CdPbTe2 (R-3m) (under uniaxial strain of +1.2% in the [0001] direction) was studied in DFT (r2SCAN), where its average Poisson strain equals -0.377 %.
InP (indium monophosphide) was studied in DFT (r2SCAN), where its calculated VBM–CBM gap equals 1.04 eV. Measurements on it find a band gap of 1.34 eV (zincblende, 300 K, direct).
VPbO3 (P4mm) (-0.8% isotropic strain within the (110) plane) was studied in DFT-PBEsol, where its volume per atom equals 13.1 Å3/atom. Measurements on unstrained VPbO3 (P4mm) find a volume of 13.53 Å³/atom (300 K, diffraction).
Hf2ScKO6 (Amm2) was studied in DFT (r2SCAN) (remark: doubtful), where its average electron effective mass equals 2.27 m₀.
Within MACE-MPA-0 (machine-learned potential), FeRuBi2O6 (R3) is found to have a volume per atom of 13.0 Å3/atom.
Co5RuZrGe6 (Cmm2) (+3% isotropic strain within the (010) plane) was studied in DFT-PBEsol, where its electronic density of states near the Fermi level (within about 0.4 eV) equals 0.852 states/eV per atom, its ΔE vs. the undeformed cell equals 26.85 meV per atom and its mean in-plane normal stress in the tension-positive convention equals 9.995 GPa.
Within PBEsol+D3, a 2D form of BiSbSe3 (remark: doubtful) is found to have an electron affinity χ of 5.00 eV.
Within PET-MAD-S 1.6 (machine-learned potential), CdIn2Te4 (Ama2) is found to have an E − E(I-4 ordering) of 14.66 meV per atom.
Within DFT-PBEsol, Cr4Na4PAs3 (Pmm2) (under uniaxial strain of +1.6% in the [001] direction) is found to have a volume per atom of 18.6 Å3/atom.
Within optB88-vdW, Al2NbTi (Fm-3m) is found to have a lowest Γ-point phonon frequency excluding acoustic modes (imaginary reported as negative) of 141.8 cm^-1.
Within DFT (r2SCAN), PdIrTi2Si4 (Pm) (under uniaxial strain of +1.5% in the [010] direction) is found to have a lattice parameter along the a axis of 4.772 angstrom, a length of lattice vector b of 3.956 angstrom, a c of 6.259 angstrom, a mass per unit volume of 7.234 g/cm3, an average nearest-neighbour interatomic distance of 2.469 angstrom and a distance from iridium to the closest atom in its first coordination shell of 2.412 angstrom.
Within optB88-vdW, B6P5As (Cm) (remark: doubtful) is found to have an average electron effective mass of 0.32 m₀.
Within DFT (r2SCAN), Pb3F5Br (Cmc21) (P = 4.5 GPa) is found to have a calculated lowest direct bandgap of 4.176 eV.
Within r2SCAN+D3(BJ), AsI3 (arsenous iodide) (R-3) (under uniaxial strain of +0.8% in the [1-100] direction) is found to have a lattice parameter along the a axis of 7.234 angstrom, a c of 20.65 angstrom, a mass per unit volume of 4.874 g/cm3 and an average Poisson strain of -0.093 %. When unstrained AsI3 (hR8, R-3) is measured, a = 7.18 Å. When unstrained AsI3 (hexagonal, R-3) is measured, the density is 4.73 g/cm³ (298 K).
Within DFT (LDA), AuSi2N3 (Cmc21) (+1.2% isotropic strain within the (100) plane) is found to have a calculated lowest direct bandgap of 1.812 eV.
wurtzite magnesium monoxide was studied in r2SCAN+D4, where its lowest Γ-point phonon frequency excluding acoustic modes (imaginary reported as negative) equals 198.9 cm^-1, its mean clamped-ion dielectric constant equals 2.817, its polarization-averaged long-wavelength refractive index equals 1.678 and its double refraction (ne − no) equals 0.026. In the lab, MgO (fcc, Fm-3m) shows a refractive index of 1.736 (at 589 nm). In the lab, MgO (rocksalt, Fm-3m) shows an electronic permittivity of 2.95 (single crystal, 295 K, infrared reflectance).